Computed values

When Re₈CuSi₅ [P4/mmm] is calculated with r²SCAN, the density is 15.16 g cm⁻³, the formation energy ΔEcp relative to the most competing phases is 110 meV/atom, the cohesive energy (E_coh) is 6.41 eV/atom and the density of states at the Fermi energy is 0.37 per eV per atom.

We ran r²SCAN on a (001) slab of Ta₃Os [P4/mmm] and found that its surface energy per unit area is 3.20 J m-2.

When LiPb₂TeO₆ [R-3] is calculated with r²SCAN, the calculated band gap is 0.00 eV.

When Hg₂SnS₄ [I-42m] is calculated with HSE06, the calculated Eg (direct) is 1.70 eV.

When LaSbSiO₆ [P-6c2] is calculated with r2SCAN, quasi-harmonic to first order, the mean linear thermal expansion coefficient at 300 K from r2SCAN is 4.1 ×10⁻⁶ K⁻¹, the mean αL (r²SCAN, 300–1000 K) is 5.4 ×10⁻⁶ K⁻¹, the Grüneisen γ (300 K, r²SCAN) is 0.85 and the r2SCAN thermal pressure coefficient at 300 K is 1.94 MPa/K.

We ran Boltzmann equation in r2SCAN+rVV10 on ordered MgSe₀.₅S₀.₅ [R-3m] (temperature: 300) and found that its mean phonon thermal conductivity κph at 300 K calculated using r2SCAN with van der Waals corrections is 6 W m-1 K-1, its lowest directional κL at 300 K (r2SCAN, phonon BTE) is 5.93 W m-1 K-1, its r2SCAN Boltzmann-transport lattice thermal conductivity anisotropy (highest/lowest direction) at 300 K is 1.01, its mean relative spectral width of the phonon modes at 300 K from Boltzmann transport theory at the r²SCAN level is 1.99 % and its fraction of the phonon thermal conductivity carried by interband tunneling at 300 K (r2SCAN BTE) is 3.33 %.

When a (10-13) slab of Ca₃Mg₆Si₅ [P6₃/m] is calculated with r²SCAN, the surface energy per unit area is 0.99 J m-2.

We ran r2SCAN with the coupling to phonons on Ni3Ga5Ge [P3m1] (spin-orbit: if heavy) and found that its electronic heat capacity coefficient calculated with r2SCAN, after any correction for spin-orbit interaction is 10.37 mJ/(mol K²).

When CaPd₃O₆ [Cmmm] (temperature: 300) is calculated with Boltzmann equation in PET-MAD, on a structure that the potential relaxed and DFT didn't, the proportion of lattice thermal conductivity due to interband phonon tunnelling at 300 K (Boltzmann transport, machine-learned interatomic potential) is 0.84 %, the four-phonon scattering fraction for heat-carrying phonons at 300 K (BTE, MLIP) is 5.3 %, the phonon mean free path at which the normalized cumulative κL reaches 0.5 (BTE with an MLFF, T = 300 K) is 122.3 nm, the κL along a at 300 K (MLIP, BTE) is 31.09 W m-1 K-1, the lattice contribution to the thermal conductivity along b at 300 K (Boltzmann transport, ML interatomic potential) is 24.69 W m-1 K-1 and the c-axis lattice thermal conductivity at 300 K from the Boltzmann transport equation with a machine-learned potential is 35.41 W m-1 K-1.

When ordered Cs₀.₅K₀.₅GaO₂ [Pbca] (temperature: 300) is calculated with Boltzmann equation in PET-MAD, on a structure that the potential relaxed and DFT didn't, the proportion of lattice thermal conductivity due to interband phonon tunnelling at 300 K (Boltzmann transport, machine-learned interatomic potential) is 53.24 %, the four-phonon scattering fraction for heat-carrying phonons at 300 K (BTE, MLIP) is 15.3 %, the phonon mean free path at which the normalized cumulative κL reaches 0.5 (BTE with an MLFF, T = 300 K) is 6.3 nm, the κL along a at 300 K (MLIP, BTE) is 1.04 W m-1 K-1, the lattice contribution to the thermal conductivity along b at 300 K (Boltzmann transport, ML interatomic potential) is 0.99 W m-1 K-1 and the c-axis lattice thermal conductivity at 300 K from the Boltzmann transport equation with a machine-learned potential is 1.27 W m-1 K-1.

We ran r2SCAN+rVV10 on Li₄CuHgGe₂ [P-4m2] and found that its B0 is 61 GPa.

We ran r2SCAN+rVV10 on a (001) slab of GaNbO₄ (gallium orthoniobate) [C2/m] and found that its IP is 7.24 eV.

When Zn₂InOF₅ [Cmmm] is calculated with r2SCAN+rVV10, the net magnetization is 0.00 Bohr magnetons per atom.

We ran r2SCAN+DMFT at 600 K with a fixed double counting, paramagnetic, with an assumed rate for phonons on MnFeGe2 [P21] (double counting: fixed, bands: r2scan, kelvin: 600) and found that its electrical resistivity at 600 K from dynamical mean-field theory is 238 μΩ cm.

When the (101) surface of KCdP3 [P212121] is calculated with r²SCAN, the IP is 3.34 eV.

We ran r²SCAN on Ti₅Be₂B₈ [Cmmm] and found that its r2SCAN resistivity of a square wire of width 8 nm at 300 K, including any spin-orbit correction is 26.0 μΩ cm, its Drude momentum relaxation time of electrons at 300 K in r2SCAN, with any spin-orbit coupling correction included is 23.4 fs, its electrical resistivity due to phonon scattering at 77 K in the Ziman approximation, using r2SCAN with any correction for spin-orbit interaction is 0.73 μΩ cm, its plasma energy ħω_p calculated with r2SCAN, including any SOC shift is 3.57 eV, its temperature coefficient of the phonon-limited resistivity at 300 K is 0.493 % per K and its maximum-to-minimum directional resistivity ratio from r2SCAN with any spin-orbit coupling correction is 1.45.

We ran r²SCAN on Ta3CuAl2C [Fd-3m] and found that its density is 11.30 g cm⁻³, its formation energy ΔEcp relative to the most competing phases is -11 meV/atom, its cohesive energy (E_coh) is 6.61 eV/atom and its density of states at the Fermi energy is 0.33 per eV per atom.

When a (211) slab of Rh₄Zn₃Al [Im-3m] is calculated with GGA-PBEsol, the surface energy per unit area is 2.37 J m-2.

We ran r2SCAN+rVV10 on ordered K₀.₅Li₀.₅ZnAs [P-3m1] and found that its modulus of rigidity is 27 GPa and its modulus of elasticity in tension is 68 GPa.

When RaCeN₂ [Cm] is calculated with r2SCANh, the volume per atom is 19.4 Å³ per atom.

We ran AMSET without the carriers' screening of phonons (r2SCAN's bands fitted to HSE06's, with spin-orbit coupling) on ZnAs2 [P41212] (temperature: 600, bands: hse06, carriers: electrons, doping: 19) and found that its AMSET thermopower at n = 10¹⁹ cm⁻³ and T = 600 K is -489 uV/K, its peak n-type thermoelectric power factor S²σ at 600 K from AMSET is 76.5 μW/(cm K²), its peak n-type thermoelectric power factor S²σ at 600 K along the most favorable axis, from AMSET is 104.3 μW/(cm K²), its ratio of the maximum n-type power factor along the best axis to the worst-axis power factor at the same carrier concentration (AMSET, 600 K) is 4.9 and its zT_max (n-type, 600 K, assumed κ_lat) is 1.78.

We ran a fit to the RPA's screening (on r2SCAN's bands) on VTcTe [F-43m] and found that its inverse screening length is 1.45 Å⁻¹.

We ran r2SCANh on ordered Hf₀.₅Ti₀.₅O₂ [P-1] (remark: without LO-TO splitting) and found that its highest-frequency Γ mode without LO–TO splitting is 813 cm^-1.

When Ba₂ZnBi₂ [Ibam] is calculated with r2SCAN+rVV10, the volume per atom is 37.2 Å³ per atom. Experiment gives it a volume of 36.96 Å³/atom (200 K, diffraction).